DFT results

With HSE, we obtain for tetragonal ordered Cs0.5K1.5S (space group P-4m2, no. 115) a heat of formation of -1.09 eV per atom.
With HSE, we obtain for orthorhombic Au9CuAg2 (space group Cmmm, no. 65) (at 8 GPa) a near-Fermi-level density of states (DOS, window half-width ≈ 0.4 eV) of 0.219 states/eV per atom.
Calculations on FeSnPb (space group Ima2) with PBEsol+DMFT yield a theoretical band gap Eg of 0.00 eV.
Calculations on hexagonal SrAg2Sn3 (space group P6/mmm, no. 191) with TPSS yield a mean atomic volume of 26.4 Å3/atom.
With rev-vdW-DF2, we obtain for PtSn2Nb2S10 (space group P-3m1) (at 2 GPa) a near-Fermi-level density of states (DOS, window half-width ≈ 0.4 eV) of 0.277 states/eV per atom.
With r2SCAN+SOC, we obtain for PdAgZnIn (space group F-43m) a mean atomic volume of 16.6 Å3/atom.
Calculations on orthorhombic K4AuI2Cl (space group Imma, no. 74) with GGA-PBEsol yield a mean atomic volume of 38.1 Å3/atom.
With HSE, we obtain for La6Cu2ZnAg3 (space group I4mm) a theoretical band gap Eg of 0.00 eV.
Calculations on Pd20AgAu3 (space group I4/mmm) (+2.4% uniaxial strain along [110]) with HSE yield a theoretical band gap Eg of 0.00 eV.
With r²SCAN, we obtain for orthorhombic Hf6Co4Cu5Au (space group Amm2, no. 38) (-0.8% uniaxial strain along [001]) a near-Fermi-level density of states (DOS, window half-width ≈ 0.4 eV) of 0.686 states/eV per atom, an energy difference ΔE with respect to the unstrained lattice of 0.524 meV per atom and a longitudinal stress in uniaxial tension (+) or compression (−) of -1.143 GPa.
Calculations on tetragonal Ti2Co3Ni2Al3 (space group P4mm, no. 99) with GGA-PBEsol yield a magnetic moment of 0.00 μ_B/atom.
Calculations on rhombohedral ordered Sn0.125Si0.875C (space group R3m, no. 160) (+1% biaxial strain in the (0001) plane) with r²SCAN yield a CBM effective mass of 0.53 m_e.
Calculations on monoclinic InB3NP3 (space group Pm, no. 6) with BEEF-vdW yield a refractive index at a wavelength of 193 nm of 1.594 and an extinction coefficient κ (λ = 193 nm) of 2.179.
Experiment gives MoCo3 (P63/mmc) a volume of 11.69 Å³/atom (diffraction). Calculations on rhombohedral MoCo3 (space group R-3m, no. 166) with EAM (force field) yield a mean atomic volume of 12.2 Å3/atom.
Calculations on monoclinic C5FeO5 (space group C2/c, no. 15) with r2SCAN+rVV10 (remark: doubtful) yield a hole conductivity effective mass (directional harmonic mean) of 6.016 m_e.
With PET-OMat-S (machine-learned potential), we obtain for tetragonal Zr3Cr2C2N3 (space group I4mm, no. 107) (remark: without LO-TO splitting) an ω_max(Γ) of 709 1/cm.
Calculations on BaAs3 (space group C2/m) with r2SCAN-L yield a near-Fermi-level density of states (DOS, window half-width ≈ 0.2 eV) of 0.060 states/eV per atom.
Calculations on rhombohedral Ca4NiSe6 (space group R-3c, no. 167) with r²SCAN yield an isotropic shear modulus μ (Hill approximation) of 15.52 GPa, a Young's modulus E in the Hill approximation of 40.31 GPa, a stiffness matrix element C11 of 61.52 GPa, a stiffness matrix element C12 of 25.59 GPa and a stiffness matrix element C13 of 14.27 GPa.
Calculations on orthorhombic Sr2ZrPbO6 (space group Pmma, no. 51) with r²SCAN yield a CBM effective mass of 0.41 m_e.
Calculations on orthorhombic Ba3SrAu2O (space group Cmme, no. 67) with optB88-vdW yield a near-Fermi-level density of states (DOS, window half-width ≈ 0.4 eV) of 0.740 states/eV per atom.
With r²SCAN, we obtain for monoclinic Pb3Sn3Se4Te2 (space group C2/m, no. 12) a heat of formation of -0.47 eV per atom.
Calculations on Au5Zn4Ge (space group P4/mmm) with r²SCAN yield a heat of formation of -0.11 eV per atom.
With HSE06@PBE, we obtain for monoclinic ordered Cd0.5Hg0.25Zn0.25Te (space group Pm, no. 6) a theoretical lowest direct bandgap of 1.058 eV.
With GGA-PBEsol, we obtain for rhombohedral CdAg4As2 (space group R-3m, no. 166) (on the lattice of MgAg4As2) a near-Fermi-level density of states (DOS, window half-width ≈ 0.2 eV) of 0.216 states/eV per atom.